| formula | symmetry | system | experimental value | theory | remark | result |
|---|---|---|---|---|---|---|
| iron zinc carbide (Fe3ZnC) | R-3m | - | - | r2SCAN meta-GGA | - | calculated band gap 0.00 eV |
| Tb5NiPb3 intermetallic | P63/mcm | (10-12) surface, spin polarization neglected | - | r2SCAN meta-GGA | - | work function 3.47 eV |
| Ho2V2O7 pyrochlore | - | - | - | HSE06 hybrid DFT | 4f levels left out | calculated least direct gap 2.34 eV |
| molybdenum germanide (MoGe) | P213 | - | - | r2SCAN meta-GGA | - | energy of formation -0.08 eV per atom |
| TiV2N3 | Immm | - | - | r2SCAN meta-GGA | - | net moment 0.00 μB per atom |
| Sc2Ti4O9 | P-3c1 | (01-12) surface | - | r2SCAN meta-GGA | - | surface energy 1.22 J/m² |
| CdZn3O4 | Pmn21 | - | CdZn3O4 (alloy, P63mc): band gap 2.46 eV (film, near-band-edge luminescence) | r2SCAN meta-GGA | - | calculated band gap 0.78 eV |
| ordered CdSe0.5S0.5 | Pna21 | - | - | DD-RSH-CAM with spin-orbit coupling | - | calculated excess of the least direct gap over the band gap by DD-RSH-CAM 0.00 eV |
| Co8RuGe8Te7 | P1 | - | - | r2SCAN meta-GGA | - | largest atomic moment 1.32 μB; magnetisation 0.00 T; lead of parallel spins over the best other order -2 meV per magnetic atom |
| Ag2TiTeO6 | R3 | - | - | r2SCAN+rVV10 | - | volume 13.0 Å³ per atom |
| Ag4CdGe2S7 | Cc | - | - | HSE06 hybrid DFT | - | complexity factor of the holes in HSE06 1.9; hole mass in HSE06, in the lightest direction 1.02 mₑ; hole mass in HSE06, in the heaviest direction 7.81 mₑ; least vertical distance from the holes' band to the next, near its edge, in HSE06 0.04 eV; assured complexity factor of the holes in HSE06 1.3; assured density-of-states mass of the holes in HSE06 1.96 mₑ |
| CrCuAl intermetallic | P4/nmm | - | - | r2SCAN meta-GGA | - | largest atomic moment 2.12 μB; magnetisation 0.00 T; size of the spin polarisation at Fermi level 0.00 %; lead of parallel spins over the best other order -129 meV per magnetic atom |
| ZrGeO4 | P-421m | - | ZrGeO4 (I41/a): volume 10.41 Å³/atom (diffraction) | r2SCAN meta-GGA | - | volume 11.1 Å³ per atom |
| HgZn3S4 | P-43m | - | - | r2SCAN+rVV10 | - | shear modulus 27 GPa; Young's modulus 72 GPa |
| Ta24W7Mn intermetallic | Fmmm | - | - | r2SCAN meta-GGA | - | bulk modulus 225 GPa |
| TlAsO3 | R-3 | - | - | r2SCAN+rVV10 | - | net moment 0.00 μB per atom |
| rubidium mercury tin telluride (Rb2HgSnTe4) | I-42m | - | - | G0W0 with spin-orbit coupling | - | calculated band gap 1.39 eV |
| AgAuGa2Te2Se2 | C2 | - | - | HSE06 hybrid DFT | - | calculated least direct gap 0.84 eV; calculated band gap with spin-orbit coupling 0.68 eV |
| Rh2FeSn intermetallic | I4/mmm | - | - | r2SCAN meta-GGA | - | volume 14.9 Å³ per atom |
| Ca7Sn16TcO32 | Cm | - | - | r2SCAN meta-GGA | - | volume 15.3 Å³ per atom |
| thortveitite-type Sc2Ge2O7 | - | - | - | the study of doping limits (r2SCAN, against HSE06's band edges) | - | n-type doping limit below the conduction-band bottom 2.12 eV |
| CuHgInTe3 | I-42d | - | - | HSE06 hybrid DFT | - | energy of formation -0.38 eV per atom |
| PaTaO5 | C2/c | - | - | an optimally tuned hybrid (PBE-based, with a spin-orbit correction) | - | calculated excess of the least direct gap over the band gap, by the optimally tuned hybrid 0.00 eV |
| silver indium telluride (AgInTe2) | P-4m2 | - | - | r2SCAN+rVV10 | - | net moment 0.00 μB per atom |